Computed values

Within r²SCAN, a (110)-cut slab of LaCoPdP$_2$ (approximately 8 Å in thickness, {100}-oriented in the parent tetragonal frame, iron in place of the outermost cobalt) is found to have a magnetic moment of 0.3 μB/atom.
an AlB2-type chromium diboride(10-11) slab (5.8 Å thin film) was studied in HSE06, where its magnetic moment equals 0.4 μB/atom.
a FeTi$_2$Si$_2$(100) slab (P4/mbm) (9.0 Å thin film) was studied in BEEF-vdW (remark: doubtful), where its magnetic moment equals 0.2 μB/atom.
The (001) surface of neptunium dodecaboride (NpB$_{12}$) (Fm-3m) (7.4 Å thin film) was studied in r²SCAN, where its magnetic moment equals 0.2 μB/atom.
Within WC, a Mn$_4$CuS$_8$(001) slab (F-43m) (4.6 Å thin film) (remark: not the ground state) is found to have a magnetic moment of 1.0 μB/atom.
a Fe$_3$Co$_3$Pt$_2$Ni$_2$(110) slab (P4mm) (7.9 Å thin film) was studied in r²SCAN, where its magnetic moment equals 1.7 μB/atom.
Within HSE06, a (001)-cut slab of silver ferrite (AgFeO$_2$) (slab thickness of about 10 Å, surface indexed in the ordered cell) (remark: doubtful: the run may have ended in a false, metastable or unconverged electronic or spin state) is found to have a magnetic moment of 0.5 μB/atom.
Pd$_2$NiAu (R-3m) was studied in PBEsol, where its magnetic moment equals 0.3 μB/atom.
NdSbTe (P4/nmm) was studied in r²SCAN+SOC (remark: doubtful: the run may have ended in a false, metastable or unconverged electronic or spin state), where its magnetic moment equals 1.1 μB/atom.
Within r²SCAN, the (101) surface of MgZr3Co2 (P4/mmm) (8.8 Å film) is found to have a magnetic moment of 0.4 μB/atom.
Within PBEsol, CoPtCu$_2$ (I-4m2) is found to have a magnetic moment of 0.5 μB/atom.
Fe$_6$Co$_6$NiPt (Amm2) was studied in PBEsol, where its magnetic moment equals 1.8 μB/atom.
NiTa$_2$F$_{12}$ (P-1) was studied in LDA+U, where its magnetic moment equals 0.1 μB/atom.
A (111)-cut slab of Hf$_3$Si (≈7 Å thick, Hf → Ti substitution at the outermost Hf sites) was studied in r²SCAN, where its magnetic moment equals 0.8 μB/atom.
Within PBEsol, Cu2FeSnS4 (P-42m) is found to have a magnetic moment of 0.5 μB/atom.
a Rb$_3$Mn$_2$Br$_7$(100) slab (I4/mmm) (7.9 Å thin film) was studied in r²SCAN+rVV10 (remark: not the ground state), where its magnetic moment equals 0.8 μB/atom.
Within PBEsol, FeGaGe (Fddd) is found to have a magnetic moment of 0.4 μB/atom.
Within r²SCAN, a SrCrF$_6$(11-20) slab (R-3m) (10.7 Å thin film) (remark: doubtful: two programs disagree under PBEsol) is found to have a magnetic moment of 0.2 μB/atom.
Within PBEsol, Y$_2$MnSe$_3$S (R-3m) is found to have a magnetic moment of 0.7 μB/atom.
An isolated sheet of Mn$_2$NiO$_8$ (P-3) (N = 2 layers) was studied in r²SCAN, where its magnetic moment equals 0.2 μB/atom.
Within r²SCAN, a Ru$_2$CoNi(11-20) slab (P-6m2) (5.2 Å thin film) is found to have a magnetic moment of 1.0 μB/atom.
a NiCu$_3$(11-20) slab (P-6m2) (7.5 Å thin film) was studied in PBEsol, where its magnetic moment equals 0.1 μB/atom.
Within r²SCAN+SOC, Mn$_2$Ge (P6$_3$/mmc) is found to have a magnetic moment of 2.0 μB/atom.
Within HSE03, Mn$_2$CoO$_6$ (P-31m) (remark: doubtful) is found to have a magnetic moment of 0.6 μB/atom.
GdTiO$_3$ (Pnma) was studied in r²SCAN+SOC (remark: doubtful: the cells may be in different spin or electronic states, so their differences needn't come from the stated change), where its magnetic moment equals 1.6 μB/atom. Measurements on it find a net moment of 1.2 μB/atom (by magnetometry, on a single crystal).
Within HSE06, Co$_8$Pt$_3$ (C2/m) (remark: doubtful: the cells may be in different spin or electronic states, so their differences needn't come from the stated change) is found to have a magnetic moment of 1.6 μB/atom.
MnIr3 (P63/mmc) was studied in HSEsol (remark: not the ground state), where its magnetic moment equals 0.7 μB/atom.
Within LDA, WCo (R-3m) is found to have a magnetic moment of 0.1 μB/atom.
Within PBEsol, BaMn$_3$As$_3$ (P6$_3$/m) is found to have a magnetic moment of 0.2 μB/atom.
Within BEEF-vdW, an isolated sheet of CdMn$_2$Br$_6$ (P-31m) (N = 2 layers) is found to have a magnetic moment of 1.1 μB/atom.
a RhCoNiAl$_3$(110) slab (P4mm) (4.1 Å thin film) was studied in BEEF-vdW, where its magnetic moment equals 0.0 μB/atom.
Within MS-B86bl, a FeGa$_2$Al$_6$(10-10) slab (P-62m) (18.2 Å thin film) is found to have a magnetic moment of 0.1 μB/atom.